Calculated properties

ZrSiO₄ [C2] by rigid-ion Morse (force field) → volume per atom 24.4 Å³/atom [measured: ZrSiO4 (I41/amd): volume = 10.99 Å³/atom (diffraction)]
CdGeBrCl₅, 2D slab by r²SCAN (remark: doubtful) → ionization potential 7.76 eV
Al₃SbAs₂ [Cm] by HSE03 → calculated band-gap energy 1.66 eV
HfSSe, 2D slab by GGA-PBEsol → ionization potential 5.67 eV
Ti₂Cl₃Br₃, Pb atom occupying a Ti lattice site in a sheet, substitution level 1/8 by GGA-PBE → net spin magnetic moment per cell 6 μB, maximum site-projected spin moment 0.786 μB
AgPS₃(010) [C2/m], film thickness 10.1 Å by RPBE → calculated smallest direct gap 1.730 eV
B2 CoFe [Pm-3m], (110) surface, 12.1 Å film by GGA-PBE → density of states within about 0.2 eV of the Fermi energy 0.635 states/eV per atom, spin polarization ratio near the Fermi energy -47.41 %, maximum site-projected spin moment 2.899 μB
Mg3Zn2O5 [R-3m], N substituting for O (site 3 of 3), 1 in 20 by GGA-PBEsol → substitutional energy 5.03 eV
NiIrGe₂(100) [Pmn2₁], film thickness 5.4 Å by GGA-PBE → E_vac − E_F 4.65 eV
Ni2GeSi [P21], (001) surface, 9.2 Å film by PET-OMat-S (machine-learned potential) → γ_surf 0.74 J m⁻²
β-GaSe [P63/mmc], In substituting for Ga, 1 in 16 by HSE06@PBE (remark: doubtful) → calculated maximum bandgap in the neighbourhood of the Fermi energy 1.563 eV [measured: undoped GaSe (P63/mmc): band gap = 2.0 eV]
Al₃NiPt [P3m1] by GGA-PBEsol → lowest ω_opt(Γ) (< 0 if imaginary) 149.5 1/cm